Calculated properties

Within RPBE, BaCaZr2O6 (Pm) is found to have an effective mass of electrons of 0.56 m_e.

GeSi3 (Imm2) ((010) in-plane biaxial strain of +1%) was studied in GFN1-xTB (tight binding), where its volume per atom equals 23 A^3/atom.

BiSbSeTe2 (Cm) ((001) in-plane biaxial strain of +3%) was studied in PBE+D3(BJ), where its longest Se–neighbour distance in the first coordination sphere equals 3.129 Å and its out-of-plane strain normal to (001) equals -2.342 %.

PdGeO2 (R-3m) (+2.4% biaxial strain in the (0001) plane) was studied in GGA-PBEsol, where its D(E) averaged from about 0.2 eV below to about 0.2 eV above EF equals 0.586 states/eV per atom, its mean carrier speed at the Fermi energy equals 2.753 10⁵ m/s and its avg. in-plane stress (+ = tension) equals 4.141 GPa.

Ti3S5Se (P3m1) was studied in r2SCAN+D3(BJ)-ATM+SOC, where its D(E) averaged from about 0.2 eV below to about 0.2 eV above EF equals 0.143 states/eV per atom.

ZrSiO4 (Imm2) was studied in GGA-PBE, where its volume per atom equals 24 A^3/atom. When ZrSiO4 (I41/amd) is measured, the volume is 10.97 Å³/atom (diffraction).

CdVO2S (P4/mmm) was studied in LDA, where its D(E) averaged from about 0.2 eV below to about 0.2 eV above EF equals 0.471 states/eV per atom, its near-EF spin polarization equals 26.56 % and its highest spin magnetic moment among all atomic sites equals 0.429 μB.

Within r²SCAN, K2AgCoF6 (Fm-3m) (remark: doubtful: it includes the strain energy of another functional's geometry) is found to have a formation energy of -2.4 eV/atom.